{"formula": "calcium copper oxide (Ca3Cu2O5)", "sg": "Immm", "xc": "SevenNet-0 (machine-learned potential)", "bulk modulus [GPa]": 108}
{"formula": "Ni-Ag compound Ni3Ag5", "sg": "Cmmm", "xc": "SevenNet-l3i5 (machine-learned potential)", "bulk modulus [GPa]": 127}
{"formula": "Ge2SeTe", "sg": "Pmc21", "xc": "rev-vdW-DF2", "bulk modulus [GPa]": 27, "experimental value": "Ge2SeTe (alloy, R3m): bulk modulus = 43 GPa (synchrotron powder XRD in a diamond anvil cell)"}
{"formula": "In3AlP2SbAs", "sg": "Cm", "xc": "GGA-PBEsol", "bulk modulus [GPa]": 60}
{"formula": "PtIn5", "sg": "P21/m", "xc": "GGA-PBEsol", "bulk modulus [GPa]": 62}
{"formula": "Pt-Ag compound Pt4Ag", "sg": "C2/m", "xc": "EAM (force field)", "bulk modulus [GPa]": 213}
{"formula": "Ag-La-Hg-Sn compound Ag2La4HgSn", "sg": "Pmmm", "xc": "GGA-PBEsol", "bulk modulus [GPa]": 57}
{"formula": "SrInAlS4", "sg": "P4/nbm", "xc": "GGA-PBEsol", "bulk modulus [GPa]": 37}
{"formula": "WSi3C4", "sg": "Cm", "xc": "PET-OMAD-S (machine-learned potential)", "bulk modulus [GPa]": 212}
{"formula": "strontium zinc fluoride (SrZn2F6)", "sg": "P-31m", "xc": "GGA-PBEsol", "bulk modulus [GPa]": 74}
{"formula": "gallium aluminum telluride (GaAl2Te3)", "sg": "C2/m", "xc": "MACE-MPA-0+D3(BJ) (machine-learned potential)", "bulk modulus [GPa]": 22}
{"formula": "gamma-Ni", "xc": "MACE-MPA-0 (machine-learned potential)", "bulk modulus [GPa]": 216, "experimental value": "bulk modulus = 190 GPa (fcc)"}
{"formula": "Zr-Ta-W compound Zr3TaW8", "sg": "P3m1", "xc": "PET-OMat-S (machine-learned potential)", "bulk modulus [GPa]": 209}
{"formula": "In5AlAs2P2Sb2", "sg": "Pm", "xc": "PET-OMAD-S (machine-learned potential)", "bulk modulus [GPa]": 53}
{"formula": "gold indium silicide (Au12InSi)", "sg": "R-3", "xc": "PET-OMAD-S (machine-learned potential)", "bulk modulus [GPa]": 136}
{"formula": "Ti3NiAg2Al15", "sg": "Cm", "xc": "EAM (force field)", "remark": "doubtful: it relaxed to a cell whose proportions differ from the given one's by over 8%", "bulk modulus [GPa]": 78}
{"formula": "HgZn3S4", "sg": "Amm2", "xc": "GGA-PBEsol", "bulk modulus [GPa]": 72}
{"formula": "strontium manganese rhenium silicide (Sr4Mn3ReSi4)", "sg": "I-42m", "xc": "GGA-PBEsol", "bulk modulus [GPa]": 29}
{"formula": "V2MnGeN", "sg": "I4/mcm", "xc": "SevenNet-0 (machine-learned potential)", "remark": "doubtful: it relaxed to a cell whose proportions differ from the given one's by over 8%", "bulk modulus [GPa]": 241}
{"formula": "nickel silicide (Ni3Si)", "sg": "Pm-3m", "xc": "MACE-MPA-0 (machine-learned potential)", "bulk modulus [GPa]": 210}
{"formula": "hafnium zirconium titanium nitride (Hf8Zr3TiN4)", "sg": "C2/m", "xc": "PET-MAD-S 1.6 (machine-learned potential)", "bulk modulus [GPa]": 131}
{"formula": "nickel niobium oxide (NiNbO4)", "sg": "C2/m", "xc": "GGA-PBEsol", "bulk modulus [GPa]": 174}
{"formula": "Ni-Ag-Al compound NiAg2Al4", "sg": "I4mm", "xc": "EAM (force field)", "remark": "doubtful: the cell is unstable against strain in DFT", "bulk modulus [GPa]": 98}
{"formula": "Sr4Mg3Zn2", "sg": "C2/m", "xc": "GGA-PBEsol", "bulk modulus [GPa]": 21}
{"formula": "Cs2MgBr2Cl2", "sg": "I4/mmm", "xc": "r²SCAN", "bulk modulus [GPa]": 19}
{"formula": "HfCoAl", "sg": "P-62m", "xc": "PET-OMat-S (machine-learned potential)", "bulk modulus [GPa]": 146}
{"formula": "Sc2SiO5", "sg": "I41/amd", "xc": "r²SCAN", "bulk modulus [GPa]": 177}
{"formula": "Cs3Bi3S3TeSe2", "sg": "Cm", "xc": "r²SCAN", "bulk modulus [GPa]": 33}
{"formula": "strontium hafnium telluride (Sr2HfTe4)", "sg": "Pbam", "xc": "GGA-PBEsol", "bulk modulus [GPa]": 37}
{"formula": "Co-Ni compound Co2Ni", "sg": "I41/amd", "xc": "GGA-PBEsol", "bulk modulus [GPa]": 241}
{"formula": "thallium aluminum selenide (TlAlSe2)", "sg": "I4/mcm", "xc": "r²SCAN+rVV10", "bulk modulus [GPa]": 35}
{"formula": "Ti-Fe-Rh compound Ti3FeRh2", "sg": "P4/mmm", "xc": "GGA-PBEsol", "bulk modulus [GPa]": 209}